DFT results

Compound; Space group; System; Method; Remark; Result; experiment
FrN₂V; Fd3̄m, cubic; -; r2SCAN+SOC; -; "theoretical maximum bandgap in the neighbourhood of the Fermi energy 0.748 eV; theoretical E_gap (HOMO-LUMO) 0.748 eV"; -
K2NiF4-type Ca2SiO4; I4/mmm; -; MN15; -; "theoretical maximum bandgap in the neighbourhood of the Fermi energy 7.758 eV; theoretical E_gap (HOMO-LUMO) 7.758 eV"; -
Ag₃FrRb₂Sb₂; R3̄m, rhombohedral; -; CAM-B3LYP; -; "theoretical maximum bandgap in the neighbourhood of the Fermi energy 4.247 eV; theoretical E_gap (HOMO-LUMO) 4.247 eV"; -
Mg₃S₂Te₄Zn₃; Cm, monoclinic; -; DFT-PBEsol; -; "theoretical maximum bandgap in the neighbourhood of the Fermi energy 1.265 eV; theoretical E_gap (HOMO-LUMO) 1.265 eV"; -
Pd2TlSe3; P-3m1; Pb substituting for Tl, 1 in 6; BEEF-vdW; doubtful; theoretical maximum bandgap in the neighbourhood of the Fermi energy 0.255 eV; -
Ba₂LaO₆Ta; R3̄, rhombohedral; Ta-site Nb, 25% Nb substitution; MN12-SX; -; "theoretical maximum bandgap in the neighbourhood of the Fermi energy 5.071 eV; theoretical E_gap (HOMO-LUMO) 5.071 eV"; -
chalcopyrite AgAlSe₂; -; -; DFT-HSE06; -; "theoretical maximum bandgap in the neighbourhood of the Fermi energy 2.301 eV; theoretical E_gap (HOMO-LUMO) 2.301 eV"; band gap = 2.55 eV
Gd₂O₇Ti₂; Fd3̄m, cubic; -; DD-RSH-CAM; -; "theoretical maximum bandgap in the neighbourhood of the Fermi energy 5.524 eV; theoretical E_gap (HOMO-LUMO) 5.524 eV; highest spin moment of any atom 6.897 Bohr magnetons"; band gap = 3.5 eV (cubic pyrochlore), ordered moment = 1.9 μB (pyrochlore, for Gd, 0.25 K, less ordered Gd sublattice (1/4 of sites), 4-k model, neutron diffraction)
In3GaAl4N8; P3m1; neutral N vacancy (site 4 of 8), 48-atom cell; DFT-HSE06; -; "theoretical maximum bandgap in the neighbourhood of the Fermi energy 0.668 eV; theoretical E_gap (HOMO-LUMO) 0.614 eV; net spin magnetization integrated over the cell 1 Bohr magnetons; highest spin moment of any atom 0.072 Bohr magnetons"; -
MgMoO₆Sc₂; R3, rhombohedral; neutral Mg antisite on the Sc site (site 1 of 2), 40-atom host supercell; HSE12; -; "theoretical maximum bandgap in the neighbourhood of the Fermi energy 2.238 eV; theoretical E_gap (HOMO-LUMO) 0.000 eV; net spin magnetization integrated over the cell 7 Bohr magnetons; highest spin moment of any atom 1.262 Bohr magnetons"; -
ordered W₀.₂₅Mo₀.₇₅Se₁.₅Te₀.₅; Cm, monoclinic; -; TM; -; "theoretical maximum bandgap in the neighbourhood of the Fermi energy 0.777 eV; theoretical E_gap (HOMO-LUMO) 0.777 eV"; -
FeNa₂Se₂; Ibam, orthorhombic; Fe-site Cu, 1/6 substitution; DFT-r2SCAN; not the ground state; "theoretical maximum bandgap in the neighbourhood of the Fermi energy 1.159 eV; theoretical E_gap (HOMO-LUMO) 1.159 eV"; -
corundum-type In₂O₃; -; O-site As, 1/24 substitution; DFT-HSE06; doubtful; theoretical maximum bandgap in the neighbourhood of the Fermi energy 1.120 eV; undoped In2O3 (corundum type, R-3c): band gap = 3.0 eV (approximate)
ordered TiPtGe₀.₄Si₀.₆; Imm2, orthorhombic; neutral Ge antisite on the Si site (site 2 of 2), 30-atom host supercell; DFT-HSE06; -; "theoretical maximum bandgap in the neighbourhood of the Fermi energy 1.664 eV; theoretical E_gap (HOMO-LUMO) 1.664 eV"; -
CdO₆TeTi; P312, trigonal; neutral O self-interstitial, 27-atom host supercell; DFT-HSE06; -; "theoretical maximum bandgap in the neighbourhood of the Fermi energy 3.490 eV; theoretical E_gap (HOMO-LUMO) 3.490 eV"; -
Br₆Rb₂Zr; I4/m, tetragonal; -; DFT-HSE06; -; "theoretical maximum bandgap in the neighbourhood of the Fermi energy 3.932 eV; theoretical E_gap (HOMO-LUMO) 3.932 eV"; -